First-principles data

ThSi2-type yttrium disilicide (I41/amd), +1% biaxial strain in the (001) plane by HSE06 hybrid DFT -> volume per atom 19.2 A^3/atom [expt.: unstrained YSi2 (P6/mmm): volume 17.71 Å³/atom (diffraction)]
ScMo2Al4 (I4/mmm) by SevenNet-0 (machine-learned potential) (remark: without LO-TO splitting) -> top zone-centre optical mode 331 cm⁻¹
Rb2PdOSe (Imm2), +3.6% shear strain between [010] and [001] by BLYP -> energy relative to the unstrained structure 0.376 meV per atom, σ_shear 0.129 GPa
KYS2 (R-3m) by r2SCAN+D3(BJ)-ATM -> calculated bandgap energy 2.71 eV [expt.: KYS2 (R-3m): optical gap 4.01 eV (at room temperature, from photoluminescence excitation spectra, on an Eu-doped single crystal)]
WMnRuAl (F-43m) by DFT-LDA -> lowest zone-centre optic mode frequency (negative when imaginary) 165.9 cm⁻¹
Mg2OS (Pmmn), at 2 GPa by HSE06+BSE -> refractive index at 589 nm including excitonic effects 2.285
Si3C (P63mc) by r2SCAN meta-GGA -> E_f 0.28 eV per atom
Sc2Hf3N4 (P-3m1) by DFT (PBEsol) -> elastic stiffness coefficient c44 91.11 GPa, VRH Poisson's ratio 0.262, polycrystalline P-wave velocity 6.069 km/s, polycrystalline transverse sound velocity 3.449 km/s, Debye temperature from elastic wave velocities 491.5 K
CaPdBr5 (C2/c) by r2SCAN meta-GGA -> volume per atom 30.5 A^3/atom
SrLa2ZrO6 (R3) by mBEEF (remark: doubtful) -> average electron effective mass 4.75 m_e
Sr2ScNbO6 (C2/m) by DFT (PBEsol) -> compression modulus 160 GPa
MgZn5S2Se4 (Cm) by DFT (PBEsol) -> lowest zone-centre optic mode frequency (negative when imaginary) 47.74 cm⁻¹, direction-averaged optical dielectric constant 6.434, long-wavelength index of refraction (isotropic average) 2.537
K2Cd2STe2 (C2/m) by r2SCAN meta-GGA -> average nearest-neighbor distance for cadmium atoms 2.493 Å
MnCo2AuN (P4/mmm), on the lattice of MnCo2CuN by DFT (PBEsol) -> lowest zone-centre optic mode frequency (negative when imaginary) 101.1 cm⁻¹
Be2SnPbPAs3 (P1) by MACE-MPA-0 (machine-learned potential) -> compression modulus 68 GPa
clausthalite (lead selenide), -2.4% biaxial strain in the (110) plane by GFN1-xTB (tight binding) (remark: without LO-TO splitting) -> top zone-centre optical mode 46 cm⁻¹ [expt.: unstrained PbSe (Fm-3m): zone-centre TO phonon 44 cm⁻¹ (300 K)]
ordered V5In0.5Ga0.5 (C2/m), +2% biaxial strain in the (100) plane by optB88-vdW -> electronic density of states near the Fermi level (within about 0.4 eV) 1.103 states/eV per atom, energy relative to the unstrained structure 9.749 meV per atom, avg. in-plane stress (+ = tension) 4.751 GPa
Be2Hg2ZnS5 (I-4m2), -3.6% uniaxial strain along [110], other dimensions held by DD-PBE0 -> calculated bandgap energy 2.05 eV
La4Ni3PtBi4 (P-43m) by mTASK -> average electron effective mass 0.05 m_e
ThOHI (R-3m) by MACE-MPA-0+D3(BJ) (machine-learned potential) -> lowest zone-centre optic mode frequency (negative when imaginary) 40.56 cm⁻¹
RuNO2F6 (Cmmm), at 4.5 GPa by HSE06+D3(BJ) -> volume per atom 11.5 A^3/atom
Ga5B3As8 (R3m) by r2SCAN meta-GGA -> E_f -0.13 eV per atom
RhPt3 (I4/mmm) by DFT (PBEsol) -> ρph(300 K) in the ab plane 9.062 micro-ohm cm, c-axis resistivity due to electron-phonon scattering at 300 K 11.13 micro-ohm cm, electron-phonon coupling parameter 0.528, mean free path le of conduction electrons at 300 K 4.596 nm
Sr4Au4As3P (Imm2), -1% biaxial strain in the (001) plane by DFT (PBEsol) (remark: doubtful: the gap is so narrow that the bands may be crossed or inverted) -> calculated lowest direct bandgap 0.083 eV
CaMg3PAsI2 (Pm) by DFT (PBEsol) -> mean nearest-neighbour (NN) distance of calcium for a coordination number of 3 2.845 Å, mean nearest-neighbour (NN) distance of magnesium for a coordination number of 3 2.617 Å
Zr2RuZn (P4/mmm) by PET-OMat-S (machine-learned potential) -> volume per atom 18.1 A^3/atom
Ga2BP3 (Imm2) by PET-MAD-S 1.6 (machine-learned potential) -> Debye temperature from elastic wave velocities 544.6 K
B2 rhodium aluminide (Pm-3m), +2% biaxial strain in the (111) plane, other dimensions held by SCAN -> electronic density of states near the Fermi level (within about 0.2 eV) 0.269 states/eV per atom, average vF 5.590 10⁵ m/s, energy relative to the unstrained structure 16.16 meV per atom, avg. in-plane stress (+ = tension) 9.717 GPa
chalcopyrite copper gallium telluride by DFT-LDA -> volume per atom 26.1 A^3/atom
Nb4Ti3Mo2 (P-3m1) by PET-OMAD-S (machine-learned potential) -> volume per atom 16.4 A^3/atom
HgZn5S6 (C222) by r2SCANh -> calculated bandgap energy 2.61 eV
Ni2As (P4/nmm) by r2SCAN meta-GGA -> electronic density of states near the Fermi level (within about 0.2 eV) 0.846 states/eV per atom, direction-averaged Drude plasma frequency 4.990 eV, ħω_p,ab 5.178 eV, intraband plasma frequency ωp (E ∥ c) 4.590 eV, mean ρ0 × λ over crystal directions 8.033 10⁻¹⁶ Ω m², basal-plane resistivity scaling figure of merit (ρ0λ) 7.611 10⁻¹⁶ Ω m²